| Compound | Symmetry | System | Theory | Remark | Result | expt. |
|---|---|---|---|---|---|---|
| orthorhombic ordered Ga0.4Al0.6N | Imm2, no. 44 | Zn dopant on an Al site (site 2 of 2), 1-in-15 replacement | PBEsol | - | energy of substitution 4.41 eV | - |
| Ta2NiGe | P21/m | (010) surface, 5.4 Å film | PBEsol | - | average DOS within approximately ±0.2 eV of the Fermi level 0.620 states/eV per atom | - |
| cubic Rh7Pd | Fm-3m, no. 225 | - | PBEsol | - | average DOS within approximately ±0.4 eV of the Fermi level 1.511 states/eV per atom | - |
| tetragonal AuCu2Zn | I4/mmm, no. 139 | (100)-oriented surface, 7.5 Å thick layer | rMS-RPBEl | - | work function 4.33 eV | - |
| YVN2 | P63/mmc | - | PBEsol | without LO-TO splitting | highest optical phonon frequency at Γ 692 cm⁻¹ | - |
| CaSnN2 | I-42d | neutral Ca interstitial, 32-atom cell | r²SCAN | - | largest atomic shift in the host crystal 1.272 Å | - |
| tetragonal YAl6 | P4/nbm, no. 125 | Zr dopant on an Y site, 1-in-4 replacement | HSE06 | - | average DOS within approximately ±0.4 eV of the Fermi level 0.248 states/eV per atom | - |
| hexagonal Al2O3 (aluminum oxide) | P63/mmc, no. 194 | - | HSE06 | - | atomic volume 9.0 Å3/atom | Al2O3 (R-3c): volume = 8.50 Å³/atom (diffraction) |